Calculated properties

ZrMg2SiO6 [R3, #146]
functional: SevenNet-0+D3(BJ) (machine-learned potential)
remark: without LO-TO splitting
highest Γ-point phonon frequency: 704 cm-1

Co3Hf3Ge2Si [P-62m, #189]
functional: DFT-PBEsol
crystallographic density D_x: 11.35 g/cm3
average distance from each atom to its closest neighbor: 2.497 angstrom
unit-cell parameter a: 6.296 angstrom
c: 3.775 angstrom
average distance from the Hf site to its 15 nearest neighbors: 2.936 angstrom

Ni3SO6 [R3, #146], ε_biax = -0.75% in the (0001) plane
functional: DFT-PBE
remark: not the ground state
computed VBM–CBM gap: 0.4 eV

Sr2ZrPbO6 [C2/m]
functional: SevenNet-0 (machine-learned potential)
V/N: 15 Å³/atom

HgZnSSe [P3m1], +1.6% biaxial strain in the (0001) plane
functional: DFT (r2SCAN)
lowest zone-center optical phonon frequency (negative if imaginary): 16.07 cm-1

ordered GaAs0.5Sb0.5 [R3m, #160], same cell size and shape as In2AsSb
functional: DFT-PBE
Hill shear modulus: 21.75 GPa
isotropic Young's modulus in the Voigt–Reuss–Hill (VRH) scheme: 44.29 GPa
elastic stiffness c11: 44.95 GPa
elastic stiffness c12: 2.27 GPa
elastic stiffness c13: -1.24 GPa
elastic stiffness c33: 48.37 GPa

Li3AsO4 (lithium orthoarsenate) [Pmn2_1, #31]
functional: DFT-PBE
crystallographic density D_x: 3.058 g/cm3
average distance from each atom to its closest neighbor: 1.817 angstrom
unit-cell parameter a: 6.335 angstrom
unit cell dimension b: 5.446 angstrom
c: 5.029 angstrom
average distance from the As site to its 4 nearest neighbors: 1.727 angstrom
observed: density 3.07 g/cm³ (orthorhombic, 288 K), a = 6.276 Å (powder X-ray diffraction, on the paper's own axes)

Cu2HfSrSb4 [P4mm, #99], 6 GPa
functional: DFT-PBE
computed VBM–CBM gap: 0.0 eV

TiAlN [P31m]
functional: MACE-MPA-0 (machine-learned potential)
ΔH_f: -0.9 eV per atom

ordered ReS1.5Te0.5 [P3m1, #156]
functional: DFT (LDA)
remark: doubtful: it includes the strain energy of another functional's geometry
ΔH_f: -0.3 eV per atom

Hf2CaBaO6 [P4/mmm, #123]
functional: DFT (r2SCAN)
computed minimum direct band gap: 4.293 eV

L10 FeNi [P4/mmm, #123], uniaxial strain ε = +0.5% along [100]
functional: EAM (force field)
V/N: 10 Å³/atom
observed: unstrained FeNi (P4/mmm): volume 11.49 Å³/atom (diffraction)

B2O3 [R-3c], +3% biaxial strain in the (0001) plane, other dimensions held
functional: r²SCAN+rVV10
m_e*: 0.62 m_0

ordered Ge0.125Si0.875 [R3m, #160]
functional: DFT-PBEsol
V/N: 20 Å³/atom

ZnS (zinc monosulfide) [P6_3mc, #186], +4.5% equibiaxial strain in (0001), other strain components zero
functional: DFT-PBEsol
m_e*: 0.15 m_0
observed: unstrained ZnS (phase not stated): electron mass 0.28 m_e (at Γ)

TaFeRu2 [Fm-3m, #225]
functional: PET-OMat-S (machine-learned potential)
V/N: 15 Å³/atom

CoP [Pnma]
functional: DFT (LDA)
V/N: 11 Å³/atom
observed: volume 11.66 Å³/atom (diffraction)

B2SbP [P-4m2, #115]
functional: PET-OMat-S (machine-learned potential)
Hill shear modulus: 100.8 GPa
isotropic Young's modulus in the Voigt–Reuss–Hill (VRH) scheme: 235.6 GPa
elastic stiffness c11: 259.3 GPa
elastic stiffness c12: 31.93 GPa
elastic stiffness c13: 66.36 GPa
elastic stiffness c33: 220.4 GPa

HfZrTa2O8 [Pm]
functional: MACE-MPA-0 (machine-learned potential)
Hill shear modulus: 71.17 GPa
isotropic Young's modulus in the Voigt–Reuss–Hill (VRH) scheme: 189.2 GPa

IrCoGeSi [Pmm2, #25]
functional: PET-OMat-S (machine-learned potential)
lowest zone-center optical phonon frequency (negative if imaginary): 107.2 cm-1

cubic diamond (carbon)
functional: r²SCAN+rVV10
remark: doubtful: it includes the strain energy of another functional's geometry
relative energy vs. the P63/mmc polymorph: 66.90 meV/atom

Ga3Pd2La [P6/mmm, #191], ε_biax = +2.4% in the (10-10) plane
functional: DFT (r2SCAN)
density of electronic states g(E) within roughly 0.2 eV on either side of the Fermi level: 0.380 states/eV per atom
E_strained − E_unstrained: 13.25 meV/atom
mean in-plane stress (negative in compression): 4.549 GPa

Pd3Co5 [C2/m, #12], uniaxial strain ε = -3% along [010]
functional: DFT-PBEsol
total magnetic moment per atom: 1.2 Bohr magnetons per atom

MgSn2Cd3S6 [P4mm, #99]
functional: optB88-vdW
computed VBM–CBM gap: 0.0 eV